First-principles data

HfSnO<sub>4</sub> [Pnc2] | GW (G0W0 from PBE) | calculated smallest direct gap: 4.649 eV
CsPbI<sub>2</sub>Br [P4/mmm], at 1 GPa | HSE06@PBE | calculated smallest direct gap: 1.404 eV
Sc2InN3 [C2/m], +1.5% uniaxial strain along [001] | LDA | calculated smallest direct gap: 1.195 eV
ordered In<sub>0.5</sub>Ga<sub>0.5</sub>N [P3m1], at 6 GPa | HSEsol | calculated smallest direct gap: 1.404 eV; vs experiment: In0.5Ga0.5N (alloy, wurtzite, P63mc): band gap 1.75 eV (film, 295 K, optical absorption)
high quartz (SiO<sub>2</sub>), +2% biaxial strain in the (0001) plane | HSE06@PBE | calculated smallest direct gap: 7.604 eV; vs experiment: unstrained SiO2 (P42/mnm): optical gap 8.75 eV (single crystal, 290 K, optical absorption threshold)
MoTe<sub>2</sub>, atomically thin sheet, -0.5% biaxial strain in its plane | PBE | calculated smallest direct gap: 1.047 eV
PbNb<sub>2</sub>O<sub>6</sub> [R3], +1% biaxial strain in the (0001) plane | PBE0@PBE | calculated smallest direct gap: 5.208 eV
gamma-TeO<sub>2</sub>, +2.4% uniaxial strain along [100] | HSE06@PBE | calculated smallest direct gap: 4.372 eV; vs experiment: unstrained TeO2 (alpha-TeO2 (paratellurite), P41212): smallest direct gap 3.79 eV (powder, diffuse reflectance spectroscopy)
ordered Sn<sub>0.5</sub>Si<sub>0.5</sub>O<sub>2</sub> [P321] | PBE0@PBE | calculated smallest direct gap: 4.798 eV
HfO<sub>2</sub> [Pca2<sub>1</sub>], -2.4% biaxial strain in the (001) plane | PBEsol | calculated smallest direct gap: 4.484 eV; vs experiment: unstrained HfO2 (phase not stated): smallest direct gap 5.9 eV
Y2In3N5 [I4/mmm], on the lattice of Y2Sc3N5 | rSCAN | calculated smallest direct gap: 1.036 eV
4H-SiC, started as P63mc (form 2) | r2SCAN | calculated smallest direct gap: 3.791 eV; vs experiment: SiC (3C, F-43m): smallest direct gap 6.0 eV (298 K)
PbMg<sub>4</sub>SeTe<sub>4</sub> [R3m] | PBEsol | calculated smallest direct gap: 1.594 eV
Sr<sub>2</sub>HfPbO<sub>6</sub> [Fm-3m] | GW (G0W0 from PBE) | calculated smallest direct gap: 3.697 eV
LuAgPF [R3m], at 2 GPa | vdW-DF-cx | calculated smallest direct gap: 0.726 eV
ordered PbHf<sub>0.5</sub>Ti<sub>0.5</sub>O<sub>3</sub> [Pmm2], -0.5% biaxial strain in the (001) plane | HSE06 | calculated smallest direct gap: 3.659 eV